{"compound": "LiCNS", "space_group": "Pnma", "system": "(0 1 0)-oriented surface, 3.6 Å thick film", "method": "r2SCAN", "calculated min. direct gap [eV]": 5.125}
{"compound": "ordered Sn0.75Ge0.25Se", "space_group": "P2/c", "system": "(1 1 0)-oriented surface, 10.5 Å thick film", "method": "HISS", "calculated min. direct gap [eV]": 1.047}
{"compound": "β-cristobalite-type GeO2", "space_group": "I-42d", "system": "(110) surface, 5.4 Å film", "method": "PBE0@PBE", "calculated min. direct gap [eV]": 5.085, "lab value": "bulk GeO2 (rutile, P42/mnm): optical gap = 5.35 eV (direct-allowed transition)"}
{"compound": "Na3NbSe4", "space_group": "I-43m", "system": "(001) surface, 14.7 Å film", "method": "TASK", "calculated min. direct gap [eV]": 2.187}
{"compound": "PbI2", "space_group": "P3m1", "system": "sheet, 3 layers", "method": "LDA", "calculated min. direct gap [eV]": 2.181, "lab value": "PbI2 (R-3m): band gap = 2.98 eV (film, 1 layer, scanning tunnelling spectroscopy)"}
{"compound": "Bi2RbCsS4", "space_group": "C2", "system": "(1 0 0)-oriented surface, 15.7 Å thick film", "method": "HSE06", "calculated min. direct gap [eV]": 2.627}
{"compound": "Al2In3PSb4", "space_group": "Cm", "method": "r2SCAN", "calculated min. direct gap [eV]": 0.562}
{"compound": "InCdBr3", "space_group": "Pnma", "system": "(001) surface, 15.1 Å film", "method": "PBEsol", "calculated min. direct gap [eV]": 2.171}
{"compound": "K2S2O5", "space_group": "P2_1/m", "system": "(0 1 0)-oriented surface, 6.1 Å thick film", "method": "HISS", "calculated min. direct gap [eV]": 5.338}
{"compound": "Bi2Sb4Se3Te6", "space_group": "Cm", "system": "sheet, 1-layer slab", "method": "HSE12s", "calculated min. direct gap [eV]": 1.271, "hole effective mass (harmonic mean over directions) [mₑ]": 0.271}
{"compound": "Al2GaBP4", "space_group": "P3m1", "system": "(11-20)-oriented surface, 3.7 Å thick film", "method": "HSE03", "calculated min. direct gap [eV]": 1.872}
{"compound": "Ti2HgBr4", "space_group": "C2/m", "method": "HSE06", "calculated min. direct gap [eV]": 0.780}
{"compound": "InGeO3", "space_group": "P-31m", "system": "(10-10)-oriented surface, 18.5 Å thick film", "method": "r2SCAN", "calculated min. direct gap [eV]": 1.734}
{"compound": "BiSbTe3", "space_group": "R3m", "system": "sheet, 2-layer stack", "method": "rev-vdW-DF2", "calculated min. direct gap [eV]": 0.498}
{"compound": "ScAgTe2", "space_group": "R3m", "system": "(11-20) surface, 4.2 Å film", "method": "r2SCAN", "calculated min. direct gap [eV]": 1.834}
{"compound": "MgRb2HF3", "space_group": "Immm", "system": "(1 0 0)-oriented surface, 6.1 Å thick film", "method": "HISS+SOC", "calculated min. direct gap [eV]": 5.009}
{"compound": "rhombohedral barium bismuth oxide", "space_group": "R-3", "system": "(11-20)-oriented surface, 9.3 Å thick film", "method": "HSEsol", "calculated min. direct gap [eV]": 2.207}
{"compound": "Sr2SeBr2", "space_group": "R-3m", "system": "sheet, 3 layers", "method": "HSE06+D3", "calculated min. direct gap [eV]": 4.749}
{"compound": "OsCsNO3", "space_group": "Pnma", "method": "HSE06", "calculated min. direct gap [eV]": 4.575}
{"compound": "ZnHgSeTe", "space_group": "Pmn2_1", "system": "(1 0 0)-oriented surface, 6.4 Å thick film", "method": "HSE06", "calculated min. direct gap [eV]": 2.009}
{"compound": "Li2PdBr6", "space_group": "P-31m", "system": "sheet, 3 layers", "method": "HSE06+D3", "calculated min. direct gap [eV]": 2.291}
{"compound": "ordered Si0.5Ge0.5", "space_group": "P4_122", "system": "(0 0 1)-oriented surface, film thickness: 12.5 Å, termination: H", "method": "HSE06", "calculated min. direct gap [eV]": 1.679}
{"compound": "K2Se5 (dipotassium pentaselenide)", "space_group": "C2/m", "system": "(1 1 0)-oriented surface, 12.3 Å thick film", "method": "HSE12s", "calculated min. direct gap [eV]": 2.136}
{"compound": "Ca5SrS6", "space_group": "C2/m", "system": "(0 1 0)-oriented surface, 6.0 Å thick film", "method": "HSE06", "calculated min. direct gap [eV]": 2.260}